Simulation summary

ordered Mg0.5Zn0.5O [P4/mmm] | GGA-PBE | calculated minimum direct energy gap: 2.942 eV; vs experiment: Mg0.5Zn0.5O (alloy, P63mc): band gap = 4.5 eV (film)
LaZn [Pm-3m], at 2 GPa | GGA-PBEsol | a: 3.645 Å | ρ: 7.003 g/cm³ | ⟨d_NN⟩: 3.157 Å | shortest bond length from La to its first coordination sphere: 3.157 Å | distance from La to its farthest first-shell neighbor: 3.157 Å | volumetric change: -3.429 %; vs experiment: LaZn (B2, Pm-3m) at ambient pressure: a = 3.76 Å
Hf2VN3 [P-3m1] | GGA-PBE (remark: doubtful) | electronic density of states near the Fermi level (within about 0.2 eV): 0.485 states/eV per atom
Ni3Cu3Sn2 [P-6m2] | r²SCAN | frequency of the lowest Γ-point optical mode (negative values denote imaginary frequencies): 92.13 cm⁻¹
TiWC [P3m1] | r²SCAN | mean atomic volume: 12.5 Å³ per atom
wurtzite zinc oxide [P63mc], ε_[0001] = +2.25%, uniaxial | GGA-PBEsol | single-crystal elastic constant C33: 234.2 GPa | single-crystal elastic constant C44: 34.95 GPa | elastic strain energy: 2.378 meV per atom | σ_uniaxial (tensile > 0): 3.447 GPa | Poisson's ratio (Voigt–Reuss–Hill average): 0.368 | longitudinal wave velocity of the polycrystalline aggregate: 5.870 km s⁻¹; vs experiment: unstrained ZnO (P63mc): C33 = 210.9 GPa (single crystal), Poisson's ratio = 0.348 (ceramic, 298 K, 1.8% porosity); unstrained ZnO (hexagonal, P63mc): C44 = 42.5 GPa (single crystal, 293 K); unstrained ZnO (zincite, P63mc): longitudinal speed of sound = 6.4 km/s
C (carbon) [Fd-3m] | PET-OMAD-S (machine-learned potential) | mean atomic volume: 5.6 Å³ per atom; vs experiment: volume = 5.67 Å³/atom (293 K, diffraction)
ordered Hg0.5Zn0.5Te [P3m1] | GGA-PBE | E_f: -0.28 eV per atom